{"compound": "C14H20MnN2O10", "space_group": "P-1", "method": "DFT (r2SCAN)", "remark": "doubtful: it includes the strain energy of another functional's geometry", "ΔH_f [eV per atom]": -0.6}
{"compound": "Sc8Pt4Cu2ZnCd", "space_group": "P2/m", "system": "-0.8% biaxial strain in the (001) plane", "method": "DFT-PBEsol", "mean atomic volume [Å³ per atom]": 17}
{"compound": "BTe3O3F15", "space_group": "P6_3/m", "system": "+1.5% biaxial strain in the (0001) plane", "method": "PBEsol+D3(BJ)", "average electron effective mass [m_e]": 1.83}
{"compound": "Sc2TiZnN", "space_group": "P4/mmm", "system": "-3% uniaxial strain along [001]", "method": "PBEsol+DMFT", "largest screened d-shell local moment in the paramagnetic phase [μB]": 0.232, "maximum equal-time d-shell moment [μB]": 1.614, "quasiparticle mass enhancement": 1.165}
{"compound": "VSr3N3", "space_group": "Cmcm", "method": "vdW-DF-cx", "calculated minimum direct energy gap [eV]": 1.150}
{"compound": "InN (indium nitride)", "system": "+2.25% biaxial strain in the (0001) plane", "measured": "InN (F-43m): highest zone-centre phonon 457 cm⁻¹ (film, Raman scattering)", "method": "DFT-PBEsol", "remark": "without LO-TO splitting", "maximum zone-center phonon frequency (no LO-TO splitting) [cm^-1]": 539}
{"compound": "C6H10Br2HgN2S4", "space_group": "P-1", "system": "at 1.5 GPa", "method": "SCAN+rVV10", "calculated minimum direct energy gap [eV]": 3.156}
{"compound": "Ga3ZnCo4", "space_group": "P4/mmm", "method": "PET-OMat-S (machine-learned potential)", "VRH shear modulus G [GPa]": 78.11, "polycrystalline Young's modulus (Hill) [GPa]": 203.2, "c11 [GPa]": 231.6, "c12 [GPa]": 143.4, "c13 [GPa]": 135.9, "c33 [GPa]": 235.8}
{"compound": "Bi4Ag3La3", "space_group": "I-43d", "method": "hybrid DFT (HSE06)", "remark": "doubtful: it includes the strain energy of another functional's geometry", "ΔH_f [eV per atom]": -0.8}
{"compound": "PdP2F12", "space_group": "P-1", "method": "vdW-DF-cx", "remark": "doubtful: it includes the strain energy of another functional's geometry", "ΔH_f [eV per atom]": -2.4}
{"compound": "SnSi2", "space_group": "P6/mmm", "method": "DFT-PBEsol", "density [g/cm3]": 5.013, "⟨d_NN⟩ [Å]": 2.651, "unit cell dimension a [Å]": 4.223, "c-axis lattice parameter [Å]": 3.751, "smallest separation between any tin atom and another atom [Å]": 3.076}
{"compound": "FeCoPtNi", "space_group": "Pmmm", "method": "PET-OMat-S (machine-learned potential)", "remark": "without LO-TO splitting", "maximum zone-center phonon frequency (no LO-TO splitting) [cm^-1]": 240}